Calculated properties

Li2Au5 (100) in C2/m, #12, 9.4 Å film | DFT (PBE) | surface energy per unit area: 0.61 J/m^2
FeB in Cmcm, (001) surface, 7.4 Å film | DFT-LDA | net spin moment: 0.65 μ_B/atom
GeSi5 in P2/m, Al substituting for Ge, 1 in 4 | MACE-MPA-0 (machine-learned potential) | ΔE_sub: 0.42 eV
SnPb2SiO8 in P2 | SevenNet-l3i5 (machine-learned potential) | formation energy per atom: -1.39 eV/atom
InBP2 (11-20) in R3m, #160, 5.5 Å film | DFT (PBE) | ionization potential: 4.21 eV
CuZr2 (110) in I4/mmm, #139, 11.3 Å film | MS2 | D(E) averaged from about 0.2 eV below to about 0.2 eV above E_F: 0.971 states/eV per atom
C (carbon), Li_C center in a sheet, 1.39% Li | hybrid DFT (HSE06) (remark: doubtful: the k-mesh, or the interpolation on it, may be too coarse) | ionization potential: 4.17 eV
Ge3Si3N8 in C2 | HSE06@PBE | calculated bandgap energy: 4.22 eV
TiSnS4 in P-3m1, neutral S vacancy (next to 3 Ti), 24-atom cell | B3LYP | calculated gap between the highest occupied and lowest unoccupied levels: 1.177 eV | total magnetization of the cell: 2 μB | largest local magnetic moment (spin contribution): 0.600 μB
Mo3SSe4Te in Cm, #8 | PET-OMat-S+D3(BJ) (machine-learned potential) | K_0: 53 GPa
ordered Si0.5Ge2.5N4 in Pm, #6, neutral V_N center (site 4 of 8), 28-atom cell, from the pure elements | PET-OMat-S+D3(BJ) (machine-learned potential) | formation energy E_f: 2.64 eV
Ge10SiCP12, sheet | DFT (PBE) | electron affinity χ: 4.20 eV
chalcopyrite silver aluminum telluride | WC | volume: 30.1 A^3/atom; vs measured: volume = 29.31 Å³/atom (diffraction)
ScGaN2 in P4/mmm | DFT (PBE) | D(E) averaged from about 0.4 eV below to about 0.4 eV above E_F: 0.030 states/eV per atom
TiGeSi (100) in Fdd2, #43, 4.9 Å film | DFT (PBE) | surface energy per unit area: 1.13 J/m^2
Y2Sc2Ga3N7 in Imm2, #44 | DFT (PBEsol) (remark: doubtful) | relative permittivity ε_r (electronic contribution, averaged over directions): 10.11 | orientationally averaged refractive index in the long-wavelength limit: 3.179